formula; symmetry; theory; mean atomic volume [Å3/atom]; experimental value
Pb3Bi2S6; Cmcm; r2SCAN+D3; 26; volume 25.89 Å³/atom (diffraction)
cubic nickel diselenide; -; LAK; 20; volume 17.65 Å³/atom (diffraction)
scheelite-type lithium gadolinium fluoride; -; PBE0; 13; -
skutterudite LaRu4P12; -; r2SCAN+D4; 15; -
tetragonal terbium phosphate; -; SCAN; 12; volume 12.18 Å³/atom (diffraction)
gamma-CsPbI3; Pnma; MS2; 48; volume 47.46 Å³/atom (295 K, diffraction)
EuIn2As2; P63/mmc; PBEsol; 27; volume 27.42 Å³/atom (90 K, diffraction)
anti-CdI2-type tantalum hemicarbide; -; r2SCAN; 14; volume 13.77 Å³/atom (293 K, diffraction)